Within PBEsol, LuInCr$_2$O$_8$ [P-3m1, trigonal] is found to have a calculated density of 4.323 g/cm^3, a ⟨d$_{NN}$⟩ of 1.782 Å, a cell length a of 5.665 Å, a lattice constant c of 7.212 Å and an average Lu-site bond length (6 nearest neighbors) of 2.179 Å.
Within r2SCAN, TaV$_3$Co$_4$Ge$_4$ [Cm, monoclinic] is found to have a calculated density of 9.220 g/cm^3, a ⟨d$_{NN}$⟩ of 2.381 Å, a cell length a of 12.20 Å, a lattice parameter b of 7.312 Å, a lattice constant c of 9.243 Å and a lattice angle β of the conventional cell of 131.3 °.
Hf6GaN [R-3] was studied in r2SCAN, where its calculated density equals 12.71 g/cm^3, its ⟨d$_{NN}$⟩ equals 2.318 Å, its cell length a equals 8.351 Å, its lattice constant c equals 7.492 Å and its mean distance between the Hf site and its first-shell neighbors equals 2.217 Å.
Within HSE06, wurtzite MnSe (remark: not the ground state) is found to have a calculated density of 4.197 g/cm^3, a ⟨d$_{NN}$⟩ of 2.580 Å, a cell length a of 4.233 Å, a lattice constant c of 6.828 Å and an average Mn-site bond length (4 nearest neighbors) of 2.582 Å. In the lab, it shows a = 4.12, c = 6.72 Å (diffraction). In the lab, MnSe (α, NaCl type, Fm-3m) shows a density of 5.47 g/cm³ (X-ray lattice constant).
TiV$_2$C$_2$ [Immm, orthorhombic] was studied in r2SCAN, where its calculated density equals 5.222 g/cm^3, its ⟨d$_{NN}$⟩ equals 2.033 Å, its cell length a equals 2.997 Å, its lattice parameter b equals 4.008 Å, its lattice constant c equals 9.202 Å and its average Ti-site bond length (4 nearest neighbors) equals 2.135 Å.
GdLaO3 [P63/mmc] was studied in PBEsol, where its calculated density equals 6.714 g/cm^3, its ⟨d$_{NN}$⟩ equals 2.321 Å, its cell length a equals 3.859 Å, its lattice constant c equals 13.20 Å and its average La-site bond length (5 nearest neighbors) equals 2.284 Å.
V$_4$W$_3$ [R-3m, rhombohedral] was studied in r2SCAN, where its calculated density equals 12.48 g/cm^3, its ⟨d$_{NN}$⟩ equals 2.639 Å, its cell length a equals 4.335 Å, its lattice constant c equals 18.53 Å and its average W-site bond length (8 nearest neighbors) equals 2.650 Å.
Within r2SCAN+rVV10, VSn3S7Te [P3m1] is found to have a calculated density of 4.595 g/cm^3, a ⟨d$_{NN}$⟩ of 2.561 Å, a cell length a of 3.639 Å, a lattice constant c of 23.93 Å and an average V-site bond length (6 nearest neighbors) of 2.446 Å.
NiCuAl$_4$ [C2/m, monoclinic] was studied in r2SCAN, where its calculated density equals 4.670 g/cm^3, its ⟨d$_{NN}$⟩ equals 2.594 Å, its cell length a equals 8.457 Å, its lattice parameter b equals 3.643 Å, its lattice constant c equals 5.632 Å and its lattice angle β of the conventional cell equals 109.4 °.
Within r2SCAN+D3(BJ), AlSeF [C2/m, monoclinic] is found to have a calculated density of 3.649 g/cm^3, a ⟨d$_{NN}$⟩ of 1.953 Å, a lattice parameter b of 3.704 Å, a lattice constant c of 5.241 Å, a lattice angle β of the conventional cell of 112.3 ° and a mean distance between the Al site and its first-shell neighbors of 1.717 Å.
C$_{10}$H$_{10}$Cl$_2$ZnN$_6$O$_2$ [P-1, triclinic] was studied in HSE06+D3, where its calculated density equals 1.983 g/cm^3, its ⟨d$_{NN}$⟩ equals 1.262 Å, its cell length a equals 3.590 Å, its lattice parameter b equals 6.564 Å, its lattice constant c equals 14.04 Å and its average Zn-site bond length (6 nearest neighbors) equals 2.386 Å.
MnSiN$_2$ [P6$_3$/mmc, hexagonal] was studied in r2SCAN (remark: not the ground state), where its calculated density equals 4.576 g/cm^3, its ⟨d$_{NN}$⟩ equals 1.805 Å, its cell length a equals 2.880 Å, its lattice constant c equals 11.22 Å and its average Si-site bond length (2 nearest neighbors) equals 1.750 Å. Experimentally, MnSiN2 (β-NaFeO2 type, Pna21) has a density of 4.22 g/cm³ (directly measured, not X-ray).
Ca$_2$Pd$_2$Ag [C2/c, monoclinic] was studied in PBEsol, where its calculated density equals 6.327 g/cm^3, its ⟨d$_{NN}$⟩ equals 2.779 Å, its cell length a equals 9.796 Å, its lattice parameter b equals 5.517 Å, its lattice constant c equals 8.096 Å and its lattice angle β of the conventional cell equals 105.9 °.
Within r2SCAN+D3(BJ), Nb2CO2 [R-3m] is found to have a calculated density of 6.428 g/cm^3, a ⟨d$_{NN}$⟩ of 2.107 Å, a cell length a of 3.121 Å, a lattice constant c of 21.11 Å and an average O-site bond length (3 nearest neighbors) of 2.085 Å.
Within r2SCAN, TiIr2 [Fd-3m] is found to have a calculated density of 15.20 g/cm^3, a ⟨d$_{NN}$⟩ of 2.703 Å, a cell length a of 7.229 Å and a minimum distance from Ir to any other atom of 2.556 Å.
Within PBEsol, Pr$_2$Zr$_2$O$_5$S$_2$ [I4/mmm, tetragonal] is found to have a calculated density of 5.395 g/cm^3, a ⟨d$_{NN}$⟩ of 2.269 Å, a cell length a of 3.965 Å, a lattice constant c of 23.83 Å and an average Zr-site bond length (5 nearest neighbors) of 2.044 Å.